TiO2 (P3221), on the lattice of SnO2 by HSE03 => calculated band gap 4.88 eV [lab value: unstrained TiO2 (tetragonal): band gap = 3.05 eV]
trigonal Se (P3221) by r²SCAN => calculated band gap 1.31 eV [lab value: band gap = 1.8 eV (grey (trigonal))]
CSi₉ (I4̄), +3% shear strain between [100] and [001] by HSE03 => calculated band gap 0.97 eV
AlCr₂SnTi₄ (R3̄m) by PBE => calculated band gap 0.00 eV
CoAl (R-3m), on the lattice of AgAl by PBE => calculated band gap 0.00 eV [lab value: unstrained CoAl (Pm-3m): band gap = 0 eV (metallic, no gap)]
AsNi₂P (C2/m), at 2 GPa by PBEsol => calculated band gap 0.00 eV
GeSi₁₅ (Amm2), +0.5% biaxial strain in the (010) plane by revTPSS => calculated band gap 0.52 eV
GeSi (R3̄m) by r2SCAN+rVV10 => calculated band gap 0.62 eV [lab value: Si0.5Ge0.5 (alloy, amorphous): optical gap = 1.45 eV (film, hydrogenated a-Si,Ge:H, about 50 at.% Ge, glow discharge, Tauc plot)]
NbO₄Sc (Cmmm), +2.4% shear strain between [100] and [001] by LDA => calculated band gap 2.08 eV [lab value: unstrained NbO4Sc (monoclinic wolframite-type, P2/c): band gap = 4.8 eV (powder, UV-vis diffuse reflectance)]
Al₃La₂O₉Y (P4/mmm), -0.75% biaxial strain in the (001) plane by r²SCAN => calculated band gap 3.62 eV
CuLi₂O₂Rb (I4mm) by AM05 => calculated band gap 2.35 eV
Br₆K₂Se (Fm3̄m), +1% uniaxial strain along [110] by PBE => calculated band gap 1.66 eV